Calculated properties

r2SCAN meta-GGA gives Ta2Nb2C3 (space group C2/m) a magnetic moment of 0.00 Bohr magnetons per atom.
perturbation theory (r2SCAN) predicts that lithium magnesium germanate (space group Pc) has an electronic relative permittivity εel provided to AMSET of 2.8.
HSE06 hybrid DFT predicts that Zn3BeO4 (space group I-42m) has an atomic volume of 10.4 A^3/atom.
an optimally tuned hybrid (PBE-based, with a spin-orbit correction) predicts that Sr5Al6O14 (space group Cmc21) has a computed direct–fundamental bandgap difference (optimally tuned hybrid functional) of 0.04 eV.
r2SCAN+rVV10 with the gap of HSE06, with independent particles gives In2SnTe (space group I-42d) an optical constant k of the film at 365 nm of 1.92 and a n_film(365 nm) of 3.28.
Meep, on r2SCAN+rVV10 gives Tl5Hg2Te5 (space group C2/m) (gap: HSE06) a mask-induced best-focus difference between two pitches of 14.0 nm and a contrast of the reticle's dense line/space pattern of 93.6 %.
a thermal average over PBEsol's bands (fitted to HSE06's, with spin-orbit coupling) predicts that BaAg2O2 (space group I41/amd) has a conductivity effective mass of holes from the HSE06 band structure of 1.802 mₑ.
HSE06 hybrid DFT gives SnB2O3F2 (space group P31m) a computed band gap of 5.77 eV. In experiments on it, the band gap is 5.1 eV (powder, UV-vis reflectance).
r2SCAN+rVV10 predicts that Ra2CoO3 (space group Immm) has a magnetic moment of 0.00 Bohr magnetons per atom.
r2SCAN meta-GGA gives La3HfSb5 (space group P63/mcm) a computed band gap of 0.00 eV.
Boltzmann equation in r2SCAN gives CuHgSI (space group Pna21) a proportion of κL due to wave-like phonon tunnelling at room temperature (Boltzmann equation, r2SCAN) of 31.89 %, a lattice thermal conductivity anisotropy ratio κ_max/κ_min at room temperature (BTE, r2SCAN) of 1.42, a smallest principal value of the lattice thermal conductivity tensor at room temperature from the Boltzmann transport equation with r²SCAN of 0.30 W/m·K, a r2SCAN Boltzmann-equation mean phonon linewidth relative to frequency at room temperature of 6.95 % and a κl,avg at room temperature (r²SCAN) of 0.381 W/m·K.
r2SCAN+rVV10 predicts that YPdAg (space group Pnma) has a transport spin polarisation Pt (negative for minority spin) of 0.00 %, a root-mean-square Fermi speed ⟨v_F²⟩^(1/2) of 4.79 10⁵ m/s, a minimum plasma frequency over all directions of 3.46 eV, a ρ0λ of 17.3 10⁻¹⁶ Ω m², a best-axis ρλ product of 15.8 10⁻¹⁶ Ω m² and a resistivity–mean free path product along the least favorable axis of 19.3 10⁻¹⁶ Ω m².
r2SCAN+D4 gives Y2SeCl2 (space group R-3m) a K0 of 27 GPa.
Boltzmann equation in r2SCAN gives orthorhombic zinc germanium nitride an off-diagonal share of κ_lat at room temperature with the r2SCAN meta-GGA of 0.32 %, a lattice thermal conductivity anisotropy ratio κ_max/κ_min at room temperature (BTE, r2SCAN) of 1.07, a smallest principal value of the lattice thermal conductivity tensor at room temperature from the Boltzmann transport equation with r²SCAN of 61.88 W/m·K, a r2SCAN average phonon linewidth-to-frequency ratio at room temperature of 0.7 % and an average lattice thermal conductivity at room temperature from the Boltzmann transport equation with r2SCAN of 63.95 W/m·K.
r2SCAN meta-GGA predicts that Y3Cu2Ga7 (space group Cmmm) has an atomic volume of 18.6 A^3/atom.
r2SCAN, with independent particles gives MgCu2Si (space group Fm-3m) an optical constant k of the film at 365 nm of 3.73 and a n_film(365 nm) of 1.50.